Computed values

In experiments on ZnS (F-43m), the volume is 20.51 Å³/atom (diffraction). Within r2SCAN+D3(BJ), zinc-blende ZnS (space group F-43m) is found to have a volume per atom of 19 Å³ per atom.
When NiAs (P63/mmc) at ambient pressure is measured, the volume is 14.07 Å³/atom (diffraction). nickeline (NiAs) (space group P63/mmc) (at 15 GPa) was studied in MACE-MPA-0 (machine-learned potential), where its volume per atom equals 13 Å³ per atom.
Within DFT-PBE, KGeBiBr2 (space group P-6m2) (at 1.5 GPa) is found to have a volume per atom of 37 Å³ per atom.
Within rigid-ion Morse (force field), monoclinic ordered Sn0.5Si0.5O2 (space group Cc) (remark: doubtful: it relaxed to a cell whose proportions differ from the given one's by over 8%) is found to have a volume per atom of 16 Å³ per atom.
PdPtTe2 (space group Pmmm) (+3% uniaxial strain along [001]) was studied in DFT-PBE, where its volume per atom equals 28 Å³ per atom.
orthorhombic VNiO3 (space group Cmcm) was studied in DFT (r2SCAN), where its volume per atom equals 14 Å³ per atom.
Within DFT-PBE, orthorhombic Al2In2AsPSb2 (space group Pmm2) (ε_[100] = -3%, uniaxial) is found to have a volume per atom of 28 Å³ per atom.
In experiments on LiOH (P4/nmm), the volume is 9.08 Å³/atom (diffraction). tetragonal LiOH (space group P4/nmm) was studied in PET-OMat-S+D3(BJ) (machine-learned potential), where its volume per atom equals 8 Å³ per atom.
Within r2SCAN+D3(BJ)-ATM, trigonal Bi3Te2O (space group P-3m1) is found to have a volume per atom of 28 Å³ per atom.
In the lab, IrSi (Pnma) at ambient pressure shows a volume of 13.99 Å³/atom (diffraction). Within DFT-PBE, cubic IrSi (space group F-43m) (at 12 GPa) is found to have a volume per atom of 18 Å³ per atom.
Within PET-MAD-S 1.6 (machine-learned potential), monoclinic ScY2NaS4 (space group C2/m) (ε_[010] = -1.5%, uniaxial) is found to have a volume per atom of 20 Å³ per atom.
Mg2SeTe (space group R3m) was studied in AM05, where its volume per atom equals 30 Å³ per atom.
Within DFT-PBEsol, Si5C4Ge (space group R3m) is found to have a volume per atom of 12 Å³ per atom.
In experiments on YB2 (P6/mmm), the volume is 12.12 Å³/atom (diffraction). AlB2-type YB2 was studied in PET-OMat-S (machine-learned potential), where its volume per atom equals 12 Å³ per atom.
In the lab, CsCl (Fm-3m) shows a volume of 43.24 Å³/atom (diffraction). Within WC, rock-salt CsCl (space group Fm-3m) is found to have a volume per atom of 41 Å³ per atom.
monoclinic ordered Sn0.1Si0.4Ge0.5 (space group Cm) was studied in GFN1-xTB (tight binding), where its volume per atom equals 24 Å³ per atom.
Experimentally, MoFeBa2O6 (Fm-3m) at ambient pressure has a volume of 13.13 Å³/atom (diffraction). double perovskite MoFeBa2O6 (at 3 GPa) was studied in DFT-PBE, where its volume per atom equals 13 Å³ per atom.
Measurements on unstrained GeO2 (P42/mnm) find a volume of 9.26 Å³/atom (diffraction). rutile GeO2 (space group P42/mnm) (+2% uniaxial strain along [001]) was studied in DFT-PBEsol, where its volume per atom equals 9 Å³ per atom.
Experiment gives unstrained Cu2As2O7 (C2/c) a volume of 12.40 Å³/atom (293 K, diffraction). Within DFT-PBE, monoclinic Cu2As2O7 (space group C2) ((100) in-plane biaxial strain of +2%) (remark: not the ground state) is found to have a volume per atom of 14 Å³ per atom.
Within DFT (LDA), orthorhombic ordered Ga0.2Al0.8As (space group Imm2) (ε_[001] = +1%, uniaxial) is found to have a volume per atom of 22 Å³ per atom.
Within DFT-PBEsol, Ce2Ru3Pt3B4 (space group P6/mmm) is found to have a volume per atom of 13 Å³ per atom.
In experiments on unstrained ZnSiO3 (C2/c), the volume is 11.05 Å³/atom (diffraction). rhombohedral ZnSiO3 (space group R32) (ε_[11-20] = +4.5%, uniaxial) was studied in MACE-MPA-0 (machine-learned potential), where its volume per atom equals 9 Å³ per atom.
Sr2TiSnO6 (space group I4/m) (+1.6% uniaxial strain along [100]) was studied in DFT-PBEsol, where its volume per atom equals 13 Å³ per atom.
trigonal Ba2SbNbTe6 (space group P-3m1) (at 2 GPa) was studied in DFT-PBEsol, where its volume per atom equals 32 Å³ per atom.